Calculated properties

[MEAM (force field)] Ti3Al (space group Pmmn, No. 59): volume = 17.0 Å³ per atom; vs measured: Ti3Al (P63/mmc): volume = 16.72 Å³/atom (300 K, diffraction)